In experiments on MgO (Fm-3m), the highest zone-centre phonon is 396 cm⁻¹ (rocksalt, single crystal, 300 K, infrared spectroscopic ellipsometry).
Task: estimate the r2SCAN meta-GGA result for MgO [Fm-3m] (remark: without LO-TO splitting).
Answer: top optical phonon 399 cm-1

In experiments on BN (hexagonal, AA' stacking, P63/mmc), the highest zone-centre phonon is 1367 cm⁻¹ (infrared spectroscopy).
Q: What does rVV10 give for BN [Fmm2] (remark: without LO-TO splitting)?
A: The top optical phonon is 1325 cm-1.

Q: What does HSE06 hybrid DFT give for HfNb2N [P4/nmm] (remark: without LO-TO splitting)?
A: The top optical phonon is 546 cm-1.

Task: estimate the DFT (PBEsol) result for L12 ZrRh3 [Pm-3m] (ε_biax = +3.6% in the (111) plane, all other strains zero) (remark: without LO-TO splitting).
Answer: top optical phonon 187 cm-1

Q: What does HSE06 hybrid DFT give for ScRh2CuB [P4/mmm] (remark: without LO-TO splitting)?
A: The top optical phonon is 610 cm-1.

Task: estimate the MACE-MPA-0 (machine-learned potential) result for Zn4AsPN6 [Cm] (remark: without LO-TO splitting).
Answer: top optical phonon 859 cm-1

Task: estimate the r2SCAN meta-GGA result for Cd4HgSeTe4 [I-4] (uniaxial [110] strain of +1.2%) (remark: without LO-TO splitting).
Answer: top optical phonon 170 cm-1

Task: estimate the DFT (PBEsol) result for Al2NP [Pmc21] (at 12 GPa) (remark: without LO-TO splitting).
Answer: top optical phonon 744 cm-1

Task: estimate the PET-MAD-S 1.6 (machine-learned potential) result for Ni2In-type Zr2Al (remark: without LO-TO splitting).
Answer: top optical phonon 291 cm-1

Task: estimate the HSE06 hybrid DFT result for Y2ZrP3 [I4/mmm] (biaxial ε∥ = -1%, (001) plane) (remark: without LO-TO splitting).
Answer: top optical phonon 336 cm-1

Q: What does r2SCAN meta-GGA give for In4PAs3 [Pm] (remark: without LO-TO splitting)?
A: The top optical phonon is 305 cm-1.

When NaBiW2O8 (alloy, I41/a) is measured, the highest zone-centre phonon is 910 cm⁻¹ (Raman).
Task: estimate the r2SCAN meta-GGA result for scheelite-type sodium bismuth tungstate [I-4] (remark: without LO-TO splitting).
Answer: top optical phonon 917 cm-1

Q: What does DFT (PBEsol) give for CdThF6 [Fm-3m] (with the lattice vectors of CaThF6) (remark: without LO-TO splitting)?
A: The top optical phonon is 567 cm-1.

Q: What does DFT (PBEsol) give for Ga2PSb [R3m] (biaxial ε∥ = -2.4%, (0001) plane) (remark: without LO-TO splitting)?
A: The top optical phonon is 357 cm-1.

Q: What does rVV10 give for stibnite antimony trisulfide (biaxial ε∥ = +3%, (001) plane) (remark: without LO-TO splitting)?
A: The top optical phonon is 307 cm-1.

Task: estimate the SevenNet-l3i5 (machine-learned potential) result for Mn2BiS [R-3m] (remark: without LO-TO splitting).
Answer: top optical phonon 346 cm-1

Q: What does DFT (PBEsol) give for Y2LaNi [P4mm] (remark: without LO-TO splitting)?
A: The top optical phonon is 140 cm-1.

Q: What does DFT (PBEsol) give for Sb2O2S [C2/c] (remark: without LO-TO splitting)?
A: The top optical phonon is 529 cm-1.

Measurements on InS (Pnnm) find a highest zone-centre phonon of 317.6 cm⁻¹ (single crystal, 300 K, Raman scattering).
Q: What does r2SCAN+D3(BJ) give for indium monosulfide (InS) [Fmm2] (remark: without LO-TO splitting)?
A: The top optical phonon is 296 cm-1.

Task: estimate the optPBE-vdW result for VPt2Ag [P4/mmm] (remark: without LO-TO splitting).
Answer: top optical phonon 278 cm-1

Task: estimate the DFT (PBEsol) result for V5Au [Cmmm] (remark: without LO-TO splitting).
Answer: top optical phonon 293 cm-1

Q: What does r2SCAN meta-GGA give for LiMgH3 [R3c] ([11-20]–[1-100] shear strain: +2.25%) (remark: without LO-TO splitting)?
A: The top optical phonon is 1431 cm-1.

Task: estimate the PBEsol+D3(BJ) result for GaSeCl [P21/m] (remark: without LO-TO splitting).
Answer: top optical phonon 430 cm-1

Task: estimate the rigid-ion Morse (force field) result for SrZn2O3 [Immm] (remark: without LO-TO splitting).
Answer: top optical phonon 643 cm-1

In the lab, unstrained BaO2 (I4/mmm) shows a highest zone-centre phonon of 843 cm⁻¹ (powder, Raman).
Task: estimate the r2SCAN meta-GGA result for CaC2-type barium peroxide ([001]–[110] shear strain: +1.5%) (remark: without LO-TO splitting).
Answer: top optical phonon 911 cm-1

Q: What does MACE-MPA-0 (machine-learned potential) give for MnRh2Ga [Fm-3m] (under uniaxial strain of +1.5% in the [001] direction, other dimensions fixed) (remark: without LO-TO splitting)?
A: The top optical phonon is 202 cm-1.

Q: What does PET-OMAD-S (machine-learned potential) give for In3GaAlSb5 [R3m] (+3% shear strain between [0001] and [1-100]) (remark: without LO-TO splitting)?
A: The top optical phonon is 308 cm-1.

Task: estimate the r2SCAN meta-GGA result for AuAg4 [I4/m] (P = 5 GPa) (remark: without LO-TO splitting).
Answer: top optical phonon 164 cm-1

Q: What does DFT-LDA give for AuCuSb [F-43m] (remark: without LO-TO splitting)?
A: The top optical phonon is 165 cm-1.

Task: estimate the PET-OMat-S (machine-learned potential) result for V4GePN2 [P-6m2] (remark: without LO-TO splitting).
Answer: top optical phonon 566 cm-1

Measurements on HgI2 (red, P42/nmc) at ambient pressure find a highest zone-centre phonon of 144 cm⁻¹ (single crystal, B1g mode; some weaker modes not observed, Raman).
Task: estimate the HSE06+D3 result for HgI2 [Cmc21] (at 1 GPa) (remark: without LO-TO splitting).
Answer: top optical phonon 202 cm-1

Q: What does r2SCAN meta-GGA give for TaAgZnIn [P4mm] (with the lattice vectors of ZrAgZnIn) (remark: without LO-TO splitting)?
A: The top optical phonon is 174 cm-1.